Ti2Fe7Al2Si (Immm) by r2SCAN → V/N 11.6 Å3/atom
Y$_{2}$PtB$_{3}$C$_{3}$Bi (R3, rhombohedral) by r2SCAN → V/N 15.8 Å3/atom
Pt$_{2}$TiO$_{6}$ (P4$_{2}$/mnm, tetragonal) by r2SCAN → V/N 10.8 Å3/atom
lanthanum iodide (R$\bar{3}$c, rhombohedral) by r2SCAN → V/N 47.7 Å3/atom
HfZrRu$_{2}$ (Fm$\bar{3}$m, cubic) by r2SCAN → V/N 17.1 Å3/atom
scandium aluminate (Pbca, orthorhombic) by r2SCAN → V/N 11.6 Å3/atom [observed: ScAlO3 (Pnma): volume 9.30 Å³/atom (293 K, diffraction)]
Pb$_{4}$Hf$_{3}$TiO$_{12}$ (Cm, monoclinic) by r2SCAN → V/N 14.0 Å3/atom
Li$_{8}$Al$_{6}$Ti$_{6}$TaNb$_{9}$O$_{50}$ (P1, triclinic) by r2SCAN → V/N 11.6 Å3/atom
Sc4Os7Ge6 (Im-3m) by r2SCAN → V/N 15.8 Å3/atom
Mn2Al8C5 (R-3m) by r2SCAN → V/N 13.2 Å3/atom
rutile rhodium dioxide by PBEsol → V/N 10.2 Å3/atom
BaHfN$_{2}$ (P4/nmm, tetragonal) by HSEsol → V/N 17.4 Å3/atom